Simulation summary

Zn4TeSe3 [P-43m], at 8 GPa by PET-OMat-S+D3(BJ) (machine-learned potential) -> volume 21.6 Å³ per atom
AlB3N3P [Cm], -0.5% uniaxial strain along [001] by PET-OMat-S (machine-learned potential) -> volume 8.7 Å³ per atom
Zr2NbCN2 [Cm], Cm order with 56% unlike pairs by MACE-MPA-0 (machine-learned potential) -> volume 12.9 Å³ per atom
TiO₂ [P3₂21, trigonal] by GFN1-xTB (tight binding) -> volume 17.0 Å³ per atom [experiment: TiO2 (P42/mnm): volume = 10.41 Å³/atom (diffraction)]
YLuO3 [P-3m1] by SevenNet-0 (machine-learned potential) -> volume 13.3 Å³ per atom
delta-HfN, at 1.5 GPa by GGA-PBEsol -> volume 11.3 Å³ per atom [experiment: HfN (Fm-3m) at ambient pressure: volume = 11.53 Å³/atom (diffraction)]
MgZn3SSe3 [Pm], +2% biaxial strain in the (001) plane by MACE-MPA-0 (machine-learned potential) -> volume 24.0 Å³ per atom
CuPt-ordered In₀.₅Ga₀.₅Sb by PET-OMAD-S (machine-learned potential) -> volume 31.6 Å³ per atom